Compound; Symmetry; Case; measured; Method; Remark; Result
Pb2GeSn; Pmm2; -; -; r2SCAN+rVV10+SOC; -; density of states within about 0.2 eV of the Fermi energy 0.161 states/eV per atom
HfMnAuRh; F-43m; -; -; r²SCAN; -; lowest q = 0 optical phonon frequency ν_opt (minus sign if imaginary) 84.24 cm-1
BaBi2ZrO6; R-3; at 1.5 gigapascals; -; HISS+SOC; -; computed bandgap 4.03 eV
Zr4LiZn3; P4/mmm; -; -; HSE; -; computed bandgap 0.00 eV
cubic double perovskite Ba2ZnWO6; -; +1.2% equibiaxial strain in (110); unstrained Ba2ZnWO6 (Fm-3m): highest zone-centre phonon = 822 cm⁻¹ (powder, Raman); GGA-PBEsol; without LO-TO splitting; ω_max(Γ) 796 cm-1
WNb2Si2; P4/mbm; -; -; AM05; -; volume 15.0 Å³ per atom
Al5As2Sb3; R-3m; -1% equibiaxial strain in (11-20); -; GGA-PBEsol; -; lowest q = 0 optical phonon frequency ν_opt (minus sign if imaginary) 48.32 cm-1
MnFe2Ga; Fm-3m; fixed MnFe2Si cell; -; GGA-PBEsol; -; "average nearest-neighbour interatomic distance 2.390 Å; average nearest-neighbor distance at the 8-coordinate Ga site 2.390 Å"
MgPbHgSnTe4; P2/m; -; -; r²SCAN; -; formation energy -0.41 eV per atom
Ba4Ge3O10; I4/mmm; [110] axis strained uniaxially by +1.5%; -; HSE; -; "computed direct band gap 2.168 eV; strain energy Es 2.291 meV atom⁻¹; uniaxial normal stress (compression negative) 3.696 GPa"
Ag3NbSeTe3; R3m; fixed K3NbSeTe3 cell; -; HSE; -; computed direct band gap 1.669 eV
MoRh5; P-62m; on the lattice of MoPd5; -; r²SCAN; -; "density of states within about 0.2 eV of the Fermi energy 1.179 states/eV per atom; Drude plasma energy ħω_p averaged over directions 5.006 eV; unscreened plasma energy in the basal plane 4.450 eV; intraband plasma energy for polarisation parallel to the c axis 5.965 eV; orientationally averaged ρλ figure of merit 7.865 10⁻¹⁶ Ω m²; ρ0λ within the basal plane 10.57 10⁻¹⁶ Ω m²"